{"compound": "orthorhombic HfNiGe2", "space_group": "Pmn21", "system": "-1.5% biaxial strain in the (100) plane", "method": "DFT (PBEsol)", "atomic volume [Å³ per atom]": 15}
{"compound": "trigonal MgZnO2", "space_group": "P3m1", "system": "+1.5% uniaxial strain along [11-20]", "method": "LDA+U", "atomic volume [Å³ per atom]": 11}
{"compound": "tetragonal La3Ni2S6", "space_group": "I4/mmm", "system": "-1.2% biaxial strain in the (001) plane", "method": "PET-OMat-S (machine-learned potential)", "atomic volume [Å³ per atom]": 21}
{"compound": "monoclinic Ag3BiSe4", "space_group": "C2/m", "method": "PET-OMAD-S (machine-learned potential)", "atomic volume [Å³ per atom]": 22}
{"compound": "triclinic Nb2O5", "space_group": "P-1", "system": "at 8 GPa", "method": "PET-OMAD-S+D3(BJ) (machine-learned potential)", "atomic volume [Å³ per atom]": 10, "lab value": "Nb2O5 (C2/c) at ambient pressure: volume = 11.91 Å³/atom (diffraction)"}
{"compound": "Ba4Mg3Li", "space_group": "P4/mmm", "method": "hybrid DFT (HSE06)", "atomic volume [Å³ per atom]": 43}
{"compound": "tetragonal Cs2Ba2AsSb", "space_group": "P4mm", "method": "DFT (PBEsol)", "remark": "doubtful", "atomic volume [Å³ per atom]": 47}
{"compound": "tetragonal Ba2PdS", "space_group": "P4/mmm", "method": "DFT (PBEsol)", "atomic volume [Å³ per atom]": 32}